First-principles data

Pb2TlRbCl6 (R3, no. 146) by r2SCANh → atomic volume 34.0 Å^3/atom
MgCd3S4 (P3m1) by PET-OMat-S (machine-learned potential) → atomic volume 25.4 Å^3/atom
SnCdPbS3 (P3m1, no. 156), (0001) biaxial strain, ε = +1.5% by SevenNet-0 (machine-learned potential) → softest optical mode frequency at q = 0 (negative if unstable) -39.91 cm⁻¹
scheelite-type LuVO4 (I41/a), -0.5% biaxial strain in the (110) plane by PET-MAD-S 1.6 (machine-learned potential) → energy difference ΔE with respect to the unstrained lattice 0.388 meV atom⁻¹, average in-plane stress (tensile positive) -1.122 GPa
AlIrTa (P-62m, no. 189) by SevenNet-0 (machine-learned potential) → VRH shear modulus G 34.51 GPa, E_VRH 97.66 GPa, second-order elastic constant C11 242.5 GPa, second-order elastic constant C12 176.1 GPa, second-order elastic constant C13 174.9 GPa, second-order elastic constant C33 202.7 GPa
Cd2YSbO6 (R3, no. 146) by HSE06 hybrid DFT → a-axis lattice constant 5.583 Å, c lattice constant 14.57 Å, density ρ 6.731 g cm⁻³, average nearest-neighbor distance 2.057 Å, d_min(Y–first shell) 2.210 Å, longest Y bond length in the first coordination shell 2.307 Å
AgRb3Br2 (I4/mmm, no. 139) by GGA-PBEsol → softest optical mode frequency at q = 0 (negative if unstable) 22.38 cm⁻¹, ε∞ (isotropic average) 3.500, directionally averaged long-wavelength refractive index 1.871
L12 AlPt3, (001)-plane biaxial strain: -3.6%, cell clamped out of plane by r2SCAN meta-GGA → average nearest-neighbor distance 2.651 Å, d_min(Pt–first shell) 2.651 Å, longest Pt bond length in the first coordination shell 2.701 Å
Pt4HfYSi2 (P-6m2, no. 187), with the lattice vectors of YHfPt4Ga2 by DFT-LDA → calculated band-gap energy 0.00 eV
SrSiP2 (I-42d, no. 122) by HSE06 hybrid DFT → atomic volume 22.9 Å^3/atom
Li2BaI4 (C2/m) by MS2 → calculated direct band gap 4.425 eV
Heusler GaCo2Fe, [111] axis strained uniaxially by -0.75% by GGA-PBEsol → calculated band-gap energy 0.00 eV [measured: unstrained GaCo2Fe (Fm-3m): band gap 0 eV (metallic, no gap)]